Computed values

When L12 ScIr$_3$ is calculated with r2SCAN, the density of states within about 0.4 eV of the Fermi energy is 0.874 states/eV per atom. We ran OFR2 on a substitutional Hf impurity at the Nb site in NbNi$_2$ (Fd$\bar{3}$m) (1-in-8 replacement) and found that its density of states within about 0.4 eV of the Fermi energy is 1.156 states/eV per atom, its spin polarisation near the Fermi level is 4.77 % and its largest on-site spin moment is 0.519 μ_B. When a neutral missing Al atom (site 1 of 5) in Y$_2$CuAl$_7$ (P4mm) (simulation box of 30 atoms) is calculated with HSE06, the density of states within about 0.4 eV of the Fermi energy is 0.256 states/eV per atom. When Mn substituting for Zr in β-ZrSi (Cmcm) (1 in 12) is calculated with r2SCAN, the density of states within about 0.4 eV of the Fermi energy is 0.332 states/eV per atom, the spin polarisation near the Fermi level is 2.41 %, the M$_{tot}$ per cell is 3.451 μ_B and the largest on-site spin moment is 3.814 μ_B. We ran LDA on a substitutional Ni impurity at the Au site in L12 AuCu$_3$ (Pm$\bar{3}$m) (1-in-8 replacement) and found that its density of states within about 0.4 eV of the Fermi energy is 0.295 states/eV per atom. We ran r2SCAN on a neutral Co antisite on the Fe site (site 1 of 2) in FeCoNiB$_3$ (Pm) (simulation box of 48 atoms) (remark: doubtful) and found that its density of states within about 0.4 eV of the Fermi energy is 0.414 states/eV per atom and its largest on-site spin moment is 1.885 μ_B. When Hf$_3$VAl$_2$C$_2$ (P3m1) is calculated with vdW-DF-cx, the density of states within about 0.4 eV of the Fermi energy is 0.446 states/eV per atom. We ran HSE06 on a substitutional Fe impurity at the Al site (site 3 of 3) in Co$_5$NiAl$_6$ (P2/m) (1-in-18 replacement) and found that its density of states within about 0.4 eV of the Fermi energy is 0.292 states/eV per atom, its spin polarisation near the Fermi level is -5.50 %, its M$_{tot}$ per cell is 15.69 μ_B and its largest on-site spin moment is 3.305 μ_B. We ran r2SCAN on a neutral missing Hf atom (next to 4 Hf and 12 Mn) in Hf$_3$Mn$_8$Al (P3m1) (simulation box of 36 atoms) (remark: doubtful: the cells may be in different spin or electronic states, so their differences needn't come from the stated change) and found that its density of states within about 0.4 eV of the Fermi energy is 0.868 states/eV per atom, its spin polarisation near the Fermi level is 8.98 %, its M$_{tot}$ per cell is 4.746 μ_B and its largest on-site spin moment is 2.688 μ_B. We ran r2SCAN on a substitutional O impurity at the N site (site 2 of 2) in Mo$_4$N$_3$ (Imm2) (6.67% O-doped) and found that its density of states within about 0.4 eV of the Fermi energy is 0.427 states/eV per atom. We ran LDA on Y$_2$Pt (Pnma) and found that its density of states within about 0.4 eV of the Fermi energy is 0.944 states/eV per atom. When a substitutional Ga impurity at the Au site in Mg$_2$Pd$_9$Au (P4/mmm) (1-in-4 replacement) is calculated with PBEsol, the density of states within about 0.4 eV of the Fermi energy is 0.844 states/eV per atom. When BaAg3Sb2 (P-1) is calculated with PBEsol, the density of states within about 0.4 eV of the Fermi energy is 0.240 states/eV per atom. When dicobalt boride (I4/mcm) is calculated with MS-PBEl, the density of states within about 0.4 eV of the Fermi energy is 0.638 states/eV per atom, the spin polarisation near the Fermi level is -47.34 % and the largest on-site spin moment is 1.333 μ_B. Experiment gives it an ordered moment of 0.764 μB (for Co, saturation magnetization). We ran LDA on a neutral Al-on-Zr antisite (14-fold site) in Zr6FeAl2 (P-62m) (27-atom cell) and found that its density of states within about 0.4 eV of the Fermi energy is 1.004 states/eV per atom. When a substitutional As impurity at the Se site (site 3 of 4) in NbWS$_2$Se$_2$ (P3m1) (1-in-16 replacement) is calculated with r²SCAN+rVV10 (remark: doubtful: the cells may differ in a second way, such as a distortion that only some of them made, so their differences needn't come from the stated change), the density of states within about 0.4 eV of the Fermi energy is 0.367 states/eV per atom.